DFT results

When GeSi2N4 (No. 160) is calculated with DFT-PBE, the calculated bandgap is 2.54 eV.
We ran DFT-PBE on oxygen on the nitrogen site (O_N) (next to 6 Hf) in Hf3InN4 (No. 221) (1 in 16) and found that its a-axis length is 4.616 Å, its average distance from the dopant site to its 6 nearest neighbors is 2.444 Å and its per-atom volume change ΔV/V0 is 0.561 %.
When ordered Sr0.5Ca0.5H2 (No. 26) is calculated with DFT-PBEsol, the softest optical mode frequency at q = 0 (negative if unstable) is 95.28 cm-1, the ⟨ε∞⟩ is 4.532 and the long-wavelength index of refraction (isotropic average) is 2.129.
When tantalum on the titanium site (Ta_Ti) in Ti2AlC MAX phase (1 in 16) is calculated with DFT-PBE, the DOS near EF (about ±0.4 eV) is 0.382 states/eV per atom.
When a neutral vacant potassium site (Va_K) (site 2 of 2) in K2WO4 (No. 12) (28-atom cell) is calculated with r2SCAN+D3(BJ), the total magnetization of the cell is 1 μ_B and the maximum local spin moment is 0.143 μ_B.
We ran DFT-PBE on CoNiSi4(101) surface (No. 123) (9.2 Å film) (remark: doubtful: it includes the strain energy of another functional's geometry) and found that its surface formation energy is 1.29 J/m^2.
We ran DFT (LDA) on wurtzite InP (No. 186) and found that its mean atomic volume is 24.9 Å3/atom. In the lab, InP (F-43m) shows a volume of 25.27 Å³/atom (diffraction).
We ran DFT-PBE on molybdenum on the tantalum site (Mo_Ta) (site 3 of 3) in Ta5NbC6 (No. 47) (10% Mo) and found that its a-axis length is 3.163 Å, its b lattice parameter is 4.471 Å, its length of lattice vector c is 9.485 Å, its average distance from the dopant site to its 6 nearest neighbors is 2.251 Å and its per-atom volume change ΔV/V0 is -0.505 %.
When Tl2BiAsCl8 (Immm) is calculated with DFT-PBEsol, the average bond length from As to its 6 closest atoms is 2.508 Å.
We ran DFT-HSE06 on pyrite FeS2 and found that its calculated bandgap is 1.73 eV.
When Sr2N(11-20) surface (No. 166) (5.7 Å film) is calculated with DFT-PBEsol, the DOS near EF (about ±0.2 eV) is 0.637 states/eV per atom.
We ran DFT-PBE on Sc2In2AlGaN6 (No. 6) and found that its mean atomic volume is 11.3 Å3/atom.
We ran DFT-PBE on ruthenium on the iron site (Ru_Fe) (next to 4 Fe and 8 Ni) in Fe3CoNi2 (No. 123) (under +1% of biaxial strain in the (001) plane, 8.33% Ru) and found that its DOS near EF (about ±0.4 eV) is 1.043 states/eV per atom, its spin polarisation near the Fermi level is -39.06 %, its total magnetization of the cell is 41.01 μ_B and its maximum local spin moment is 2.790 μ_B.
When the (10-10) surface of YSc2N3 (P-3m1) (5.6 Å film) is calculated with DFT-PBEsol, the mean distance to the closest neighbouring atom is 2.021 Å, the vertical distance between the film's topmost and bottommost nuclei is 4.151 Å and the min. internuclear distance is 1.978 Å.
We ran DFT-PBE on copper on the zinc site (Cu_Zn) (site 1 of 5) in MgZn5O6 (No. 8) (1 in 15) (remark: doubtful) and found that its calculated largest gap near EF is 0.448 eV.
We ran PW91 on PtSe2O5 (No. 15) (remark: doubtful: it includes the strain energy of another functional's geometry) and found that its formation energy is -0.65 eV/atom.
When YNbO4 (No. 4) is calculated with DFT-PBEsol, the formation energy is -3.20 eV/atom.
When rock-salt InN(001) surface (No. 225) (11.6 Å film) is calculated with DFT (LDA) (remark: doubtful), the DOS near EF (about ±0.2 eV) is 0.079 states/eV per atom.
We ran DFT-r2SCAN on ordered Ga0.875Al0.125P (No. 115) and found that its calculated largest gap near EF is 1.837 eV and its calculated highest occupied to lowest unoccupied eigenvalue gap is 1.837 eV.
We ran MACE-MPA-0 (machine-learned potential) on wurtzite GaP and found that its Hill shear modulus is 42.13 GPa, its modulus of elasticity (Hill average) is 107.7 GPa, its C11 is 134.2 GPa, its C12 is 55.74 GPa, its C13 is 41.74 GPa and its C33 is 186.4 GPa. Experiment gives GaP (F-43m) a shear modulus of 56.5 GPa and a Young's modulus of 140 GPa.
We ran PBE+D3 on the (11-20) surface of Na3Li3Sb2 (P3m1) (10.1 Å film) and found that its calculated minimum vertical band gap is 0.699 eV.
When Cs2SnPbCl6 (No. 123) is calculated with DFT-PBEsol, the calculated bandgap is 1.11 eV.
When a sheet of GaAlTe2 (P3m1) (2 layers) is calculated with PBE+D3 (remark: doubtful), the CBM depth below vacuum is 3.23 eV.
When LaScNb2O8 (I-4) is calculated with DFT-PBE (remark: doubtful), the electron effective mass m* is 2.00 m_e.